CoCuAl₂ (Fm-3m) was studied in DFT-r2SCAN, where its density of states within about 0.2 eV of the Fermi level equals 0.507 states/eV per atom, its mean Fermi velocity equals 5.613 10⁵ m/s, its shear modulus (Hill average) equals 75.22 GPa, its Young's modulus (Hill average) equals 196.0 GPa, its elastic constant C11 equals 210.6 GPa and its elastic constant C12 equals 142.9 GPa.
3C-SiC was studied in PET-MAD-S 1.6+D3(BJ) (machine-learned potential), where its volume equals 10.2 Å³/atom. Measurements on it find a volume of 10.35 Å³/atom (diffraction).